compound, space group, case, theory, remark, result, measured
Sc2InGaSe6, R3, +2% (0001) biaxial strain, GLLB-SC, -, electron band mass 0.48 m_0, -
SiGe, P3m1, -, GGA-PBE, -, bulk modulus K 74 GPa, -
Ce, Im-3m, -, SCAN, -, mean density of states in a window of roughly ±0.4 eV centred on EF 3.427 states/eV per atom, -
Hf6NiSb2, P-62m, -, rSCAN, -, mean density of states in a window of roughly ±0.2 eV centred on EF 0.522 states/eV per atom, -
Ti3SiO8, Cmmm, sheared by +1.2% between the [010] and [100] axes, SevenNet-l3i5+D3(BJ) (machine-learned potential), -, E_strained − E_unstrained 0.219 meV/atom; shear stress τ 0.594 GPa, -
Pd2CuSn, P3m1, -, PET-OMat-S (machine-learned potential), -, C44 38.60 GPa; polycrystalline Poisson's ratio ν (Hill average) 0.410; longitudinal sound velocity vl (polycrystalline) 3.676 km/s; polycrystalline transverse sound velocity 1.436 km/s; elastic Debye temperature θD 188.6 K, -
Si3GeO8, Cmmm, -, rigid-ion Morse (force field), -, bulk modulus K 296 GPa, -
PbTe, P63/mmc, "-4.5% biaxial strain in the (0001) plane, other dimensions held", GFN1-xTB (tight binding), -, lowest optical phonon frequency at Γ (imaginary shown as negative) 76.32 cm^-1, -
PtNiSi, Pm, -, GGA-PBEsol, -, heat of formation -0.65 eV/atom, -
Sn2GeSiO8, P2/m, -, revPBE+D3(BJ), -, electron band mass 0.20 m_0, -
K2HF, P4/mmm, +1% (110) biaxial strain, GGA-PBEsol, -, V/N 20.2 Å³/atom, -
GaAl3O6, R-3, ordered R-3 structure with 12% unlike-atom pairs, WC, -, calculated VBM–CBM gap 4.72 eV, "GaAl3O6 (alloy, R-3c): band gap 7.88 eV (film, XPS energy-loss onset)"
IrRh2Al, P4/mmm, -, PET-OMat-S (machine-learned potential), -, V/N 14.0 Å³/atom, -
Bi4Ti3O12, C2/m, -, r²SCAN, doubtful: it includes the strain energy of another functional's geometry, heat of formation -2.29 eV/atom, -
CsLuF4, R-3m, -, r²SCAN, -, calculated lowest direct band-gap energy E_dir 6.914 eV, -
Ca2TiZrO6, P4/mmm, at 8 gigapascals, r²SCAN, -, electron band mass 0.61 m_0, -
HfTiB4, P6/mmm, +1.2% uniaxial strain along [0001], LAK, -, V/N 9.4 Å³/atom, -
ReCoSi2, P2_1, -, TPSS, -, mean density of states in a window of roughly ±0.2 eV centred on EF 0.407 states/eV per atom, -
Ti2MoAlC2, P6_3mc, -, GGA-PBE, -, V/N 12.5 Å³/atom, -
RhNi2Ag, P3m1, -, PW91, -, V/N 13.6 Å³/atom, -
GeSnO4, Cmmm, -, HSE, -, calculated lowest direct band-gap energy E_dir 2.830 eV, -
Cs2PtBr6, Fm-3m, -, GLLB-SC, -, electron band mass 0.83 m_0, -
InGaO3, R32, -, SevenNet-l3i5 (machine-learned potential), -, V/N 11.6 Å³/atom, InGaO3 (P63/mmc): volume 11.42 Å³/atom (diffraction)
Ir2CoAl, P3m1, -, revTPSS, doubtful: it includes the strain energy of another functional's geometry, heat of formation -0.14 eV/atom, -